[r²SCAN+rVV10, for the best-conducting or the mean polarisation] In₄SnBi₄ in #87: energy ħω_pl of the lowest plasma resonance (highest-conductivity or mean polarisation) = 12.73 eV
[r²SCANh] cadmium cyanamide in #166: formation energy per atom = -0.02 eV per atom
[r²SCAN, harmonic] MgCdGe₂P₄ in #82: softest optical mode frequency at the Γ point (r2SCAN, negative for an unstable mode) = 83 cm-1, frequency of the top phonon branch at Γ at the r2SCAN level, ignoring LO-TO splitting = 384 cm-1, minimum r2SCAN phonon frequency at cell-doubling zone-boundary points (negative if imaginary) = 60 cm-1, largest-magnitude imaginary frequency in the r2SCAN phonon spectrum (shown as negative, 0 if none) = 0 cm-1, highest r2SCAN phonon frequency = 404 cm-1, r²SCAN mean phonon frequency = 238 cm-1
[r²SCAN+rVV10] Ca₂YSe₃ in #164: magnetization M = 0.00 μB/atom
[r2SCAN] CaPb₂RuO₆(10-14) slab in #148: surface energy γ = 0.77 J/m2
[HSE06] SrAs in #189: theoretical minimum vertical gap between the valence and conduction bands = 1.52 eV
[r²SCAN+U] Mg₃₀CoAlO₃₂ in #123: V/N = 9.3 Å^3/atom
[r2SCAN] La₄MgTi₃O₁₂ in #2: theoretical VBM–CBM gap = 0.00 eV
[r2SCAN] Na₂Pd₆P in #225: λ_ep⟨(ħω)²⟩ in r²SCAN, including any correction for spin–orbit coupling = 67 meV², logarithmic average phonon frequency ω_log in r2SCAN, including any spin-orbit correction = 11.9 meV
[r²SCAN0] double perovskite Sr2AlTaO6 in Fm-3m: magnetization M = 0.00 μB/atom
[PBEsol, harmonic] CeNiIn in #189, element: Ni: lowest Γ-point optical phonon frequency (PBEsol, negative if imaginary) = 85 cm-1, PBEsol maximum zone-center phonon frequency without the nonanalytic term = 218 cm-1, min ω_ph(q) over cell-doubling q (PBEsol, < 0 if imaginary) = 46 cm-1, largest imaginary phonon frequency from PBEsol (shown as negative, 0 if none) = 0 cm-1, maximum phonon frequency (PBEsol) = 233 cm-1, average phonon frequency (PBEsol) = 121 cm-1
[r2SCAN] InO in I4/mmm: theoretical VBM–CBM gap = 1.07 eV
[r2SCAN] Bi₃ScO₆ in #206: formation energy per atom = -1.80 eV per atom
[a learned potential, harmonic, on a structure that the potential relaxed and DFT didn't] brownmillerite Sr₂In₂O₅ in #46: MLIP-predicted lowest ω_opt(Γ) (< 0 if imaginary) = 85 cm-1, ω_max(Γ) (MLIP, no LO-TO splitting) = 717 cm-1, lowest cell-doubling zone-boundary phonon frequency (MLIP, imaginary modes shown as negative) = 51 cm-1, MLIP minimum phonon frequency ω_min (negative if imaginary, otherwise 0) = 0 cm-1, MLIP maximum phonon frequency = 717 cm-1, average phonon frequency from a machine-learning interatomic potential = 284 cm-1
[r2SCAN] dichromium boride(310) slab in #140, spin-unpolarized: surface energy γ = 4.03 J/m2
[r2SCAN] CsYP₄O₁₂ in #15: r2SCAN high-frequency relative permittivity = 2.69
[r²SCAN+U] beta′-lithium nickel phosphate: largest atomic magnetic moment = 1.73 μ_B, spontaneous magnetization = 0.00 T, energy advantage of parallel spin alignment over the best alternative arrangement = -7 meV per magnetic atom; vs observed: LiNiPO4 (Pnma): ordered moment 2.2 μB (for Ni, give or take 0.2, at 5 K, by neutron diffraction, on a single crystal)
[G0W0 with spin-orbit coupling] MgCdZn2Se4 in I-42m: theoretical VBM–CBM gap = 2.70 eV
[strained cells' levels (r²SCAN, without spin-orbit coupling)] Ag₂InGaTe₄ in #82: electron deformation potential = 5.6 eV
[r2SCAN] Sc2(SeO3)3 in P63/m: r2SCAN high-frequency relative permittivity = 3.35
[r2SCAN] CaHfPt₂ in #225: ρ_calc = 13.28 g/cc, energy relative to the most stable decomposition products = 173 meV atom⁻¹, cohesive energy per atom = 5.88 eV per atom, total density of states (TDOS) at E_F = 0.50 per eV per atom
[r2SCAN] AcNi₂Si₂ in #15: current spin polarisation (positive for majority spin) = 0.00 %, minimum directional plasma frequency = 2.49 eV, maximum directional plasma frequency ω_p,max = 3.89 eV, ρλ = 18.4 10⁻¹⁶ Ω m², ρ_0λ along the optimal transport axis = 14.8 10⁻¹⁶ Ω m², highest ρλ among the transport axes = 30.7 10⁻¹⁶ Ω m²
[HSE06] ThB₄O₈ in #15: magnetization M = 0.00 μB/atom
[Boltzmann equation in r²SCAN+rVV10, with As's mass set to 121.8] chalcopyrite MgSnAs₂, temperature: 300, mass of: As, mass: 121.8: off-diagonal share of the phonon thermal conductivity at 300 K from r2SCAN Boltzmann transport with one atomic species assigned a different mass = 0.80 %, four-phonon contribution to the total scattering rate of heat-carrying phonons at 300 K with one element's mass modified (BTE, r2SCAN) = 13.1 %, mean free path above which phonons carry half of the heat at 300 K (Boltzmann transport equation, r²SCAN, altered mass for one element) = 378.6 nm, lattice thermal conductivity along the a axis at 300 K from the Boltzmann transport equation in r2SCAN with the atomic mass of one element changed = 13.34 W m-1 K-1, κ_L along b at 300 K (r2SCAN, phonon BTE, modified mass for one element) = 13.34 W m-1 K-1, lattice thermal conductivity along the c axis at 300 K (BTE, r2SCAN, one element's mass modified) = 14.35 W m-1 K-1
[r2SCAN] Cu₂ZnSnTe₃Se in #1, temperature: 300: κ_ph ∥ c (300 K, BTE, r2SCAN) = 6.79 W m-1 K-1
[r²SCAN+rVV10] Ra₂MgO₃ in #71: magnetization M = 0.00 μB/atom
[r²SCAN+U] Na₃Co₂AlO₆ in #164: high-frequency relative permittivity = 4.16, lowest zone-center optical phonon frequency = 78 cm-1, top of the phonon spectrum at Γ with the LO–TO correction applied = 818 cm-1, lowest polar transverse optical phonon frequency ω_TO = 207 cm-1, static birefringence Δn(0) = 0.678
[DD-RSH-CAM with spin-orbit coupling] CuAl3As2Se2 in P-4m2: theoretical E_g^dir − E_g (DD-RSH-CAM) = 0.00 eV
[r2SCAN] Y₃IrO in #63: ρ_calc = 7.76 g/cc, energy relative to the most stable decomposition products = 82 meV atom⁻¹, cohesive energy per atom = 6.15 eV per atom, total density of states (TDOS) at E_F = 0.59 per eV per atom
[r2SCAN] Y₇Ru₂Te₂(031) slab in #44: surface energy γ = 0.86 J/m2
[an independent-particle absorption spectrum (r²SCAN+rVV10, shifted to HSE06's gap)] Ge4TeS3 in P-1, gap: HSE06, wavelength: 589, thickness: 500: theoretical blueshift of the optical absorption onset from the electronic band gap = 0.13 eV, RI at 589 nm = 4.59, birefringence at a wavelength of 589 nm = 0.516
[HSE06] ScAl3N4 in Amm2: theoretical VBM–CBM gap = 4.13 eV